With HSE06, we obtain for ZrGe2 (Fddd) a volume of 18 Å³/atom. Experiment gives ZrGe2 (Cmcm) a volume of 17.78 Å³/atom (diffraction).